| Formula | Symmetry | Case | Functional | Remark | Result | experimental value |
|---|---|---|---|---|---|---|
| BaCdSb2 | P4/nmm | - | DFT-r2SCAN | - | formation energy -0.8 eV/atom | - |
| C3H6N6O5 | P21/c | under 3 GPa pressure | r2SCAN+D3(BJ) | without LO-TO splitting | highest zone-center phonon 3608 cm-1 | - |
| Lu3O | P6322 | - | DFT-PBEsol | - | volume 20 Å³/atom | - |
| BaMn2As2O | P4/mmm | ↑↑ spin arrangement | DFT-r2SCAN | - | density of states within about 0.4 eV of the Fermi level 0.401 states/eV per atom; spin polarisation near the Fermi level 11.35 %; largest spin moment on one atom 3.631 μB | - |
| Sn2Ge3SSe4 | R3m | under biaxial strain of +2.4% in the (10-10) plane, other dimensions fixed | DFT-r2SCAN | - | energy relative to the unstrained cell 6.149 meV/atom; mean in-plane stress, positive in tension 1.678 GPa | - |
| Rh5Al3 | Cmmm | biaxial ε_∥ = -1%, (010) plane | DFT-r2SCAN | - | lattice constant a 6.310 Å; lattice constant b 8.358 Å; lattice constant c 4.053 Å; density 9.252 g/cm³; mean distance to the nearest neighbour 2.543 Å; shortest distance from Rh to its first shell of neighbours 2.477 Å | - |
| MgBe3Te4 | P-43m | - | DFT-PBEsol | - | electron effective mass 0.41 m_e | - |
| Fe3GaIn2 | P4/mmm | - | DFT-PBEsol | - | elastic constant C13 106.1 GPa; elastic constant C33 148.6 GPa; elastic constant C44 69.13 GPa; Poisson's ratio (Hill average) 0.348 | - |
| EuMg2La | Fm-3m | - | PET-OMat-S (machine-learned potential) | - | shear modulus (Hill average) 13.89 GPa; Young's modulus (Hill average) 35.53 GPa; elastic constant C11 32.68 GPa; elastic constant C12 23.92 GPa; elastic constant C44 28.53 GPa; Poisson's ratio (Hill average) 0.279 | - |
| corundum-type V2O3 | - | - | SCAN | - | calculated band gap 0.0 eV | V2O3 (monoclinic, antiferromagnetic insulator, C2/c): band gap 0.75 eV (single crystal, optical conductivity) |
| Fe8Al3 | R-3m | in the ferromagnetic phase | OFR2 | - | density of states within about 0.4 eV of the Fermi level 0.714 states/eV per atom; spin polarisation near the Fermi level -29.35 %; largest spin moment on one atom 2.384 μB | - |
| WSn3S7Te | Pm | - | rev-vdW-DF2 | - | density of states within about 0.4 eV of the Fermi level 0.277 states/eV per atom | - |